Calculated properties

Calculations on monoclinic BaCoO2 [C2/c, monoclinic] with DFT (r2SCAN) yield a V/N of 16.4 A^3/atom. In experiments on BaCoO2 (P3121), the volume is 16.62 Å³/atom (diffraction). With DFT-PBE, we obtain for monoclinic Tl2Sn2S5 [C2/c, monoclinic] a V/N of 27.8 A^3/atom. Measurements on it find a volume of 25.97 Å³/atom (diffraction). Calculations on monoclinic AlPO4 [Cc, monoclinic] with DFT (r2SCAN) yield a V/N of 15.6 A^3/atom. As measured, AlPO4 (P3121) has a volume of 12.89 Å³/atom (diffraction). Calculations on monoclinic Na3Fe4O8 [C2, monoclinic] with DFT (r2SCAN) yield a V/N of 14.1 A^3/atom. Calculations on double perovskite La2FeCrO6 [P21/c, monoclinic] with r2SCAN+rVV10 yield a V/N of 11.8 A^3/atom. Calculations on cubic Rb3Bi with r2SCAN+rVV10 yield a V/N of 44.1 A^3/atom. Calculations on orthorhombic BaCu4AlGe3 [Cmcm, orthorhombic] with DFT (r2SCAN) yield a V/N of 17.5 A^3/atom. Calculations on Cd2AlPN4 [P-42m] with r2SCANh yield a V/N of 11.9 A^3/atom. With DFT (r2SCAN), we obtain for monoclinic Zr6Ta3Mo2C9 [C2/m, monoclinic] a V/N of 13.0 A^3/atom. With DFT (r2SCAN), we obtain for orthorhombic SrPd2AuGa2 [Imma, orthorhombic] a V/N of 19.1 A^3/atom. Calculations on cubic BaGeF6 [Fm-3m, cubic] with DFT-PBE yield a V/N of 21.7 A^3/atom. In the lab, BaGeF6 (R-3m) shows a volume of 13.63 Å³/atom (diffraction). With DFT (r2SCAN), we obtain for tetragonal Li2ReAl [P4/nmm, tetragonal] a V/N of 16.4 A^3/atom. Calculations on orthorhombic Mn2TaAs2F3 [Amm2, orthorhombic] with r2SCAN+rVV10 yield a V/N of 17.8 A^3/atom. With DFT (r2SCAN), we obtain for tetragonal GdZnSn2 [P4/nmm, tetragonal] a V/N of 23.6 A^3/atom. With DFT (r2SCAN), we obtain for orthorhombic NbNiOs2 [Cmcm, orthorhombic] a V/N of 14.0 A^3/atom. Calculations on NaLa(CO3)2 [Pmc21] with DFT (r2SCAN) yield a V/N of 12.0 A^3/atom.